Calculated properties

r2SCAN predicts that SrAl4 intermetallic (space group I4/mmm) has a unit-cell parameter a of 4.440 Å, a lattice parameter c of 11.23 Å, a mass density of 2.934 g/cm^3, a mean nearest-neighbour distance of 2.799 Å and a minimum interatomic distance of 2.617 Å. Measurements on it find a = 4.461, c = 11.209 Å and a density of 2.948 g/cm³ (X-ray density).